Calculated properties

Mg2Ge3ZnO6 (Pm), on the lattice of Mg2Sn3ZnO6 | r2SCAN+rVV10 | calculated band gap: 1.59 eV
Ti₅Mo₄Ru (No. 123) | HISS | calculated band gap: 0.00 eV
H₄MnAs₃NS₆ (No. 146), ε_biax = +1.5% in the (0001) plane | r2SCAN0 | calculated band gap: 4.00 eV; vs observed: unstrained H4MnAs3NS6 (R3): band gap = 2.08 eV (optical absorption edge)
ordered PbSe₀.₈Te₀.₂ (No. 156) | PBEsol | calculated band gap: 0.68 eV
NbMo (No. 44) | PBEsol | calculated band gap: 0.00 eV
LaLuO₃ (lanthanum lutetium oxide) (No. 167) | HSE06 | calculated band gap: 5.67 eV; vs observed: LaLuO3 (perovskite, Pnma): optical gap = 5.6 eV
NaLiMoO4 (I-4) | HSE06 | calculated band gap: 6.29 eV
CH₃Cl (No. 14), 4 GPa | r2SCAN+D3(BJ) | calculated band gap: 5.74 eV
BeMg₃S₄ (No. 121) | WC | calculated band gap: 3.41 eV
Ti₃SiB (No. 63), 4 GPa | HSE06 | calculated band gap: 0.00 eV
NbP6O12 (R-3), +2.4% biaxial strain in the (0001) plane | r2SCAN | calculated band gap: 0.00 eV
RbPbAs (No. 186) | LDA | calculated band gap: 0.44 eV
CdZn₂BiSb (No. 164) | HSE06 | calculated band gap: 0.00 eV
C₁₄H₈S₆ (No. 14) | vdW-DF-cx | calculated band gap: 1.04 eV
Bi₁₂HfO₂₀ (No. 197), ε_biax = +3.6% in the (001) plane | HSE06 | calculated band gap: 3.41 eV
Pb₂Y₂ZnW₂O₁₂ (No. 148), ε_biax = -0.5% in the (0001) plane | HSE06 | calculated band gap: 3.82 eV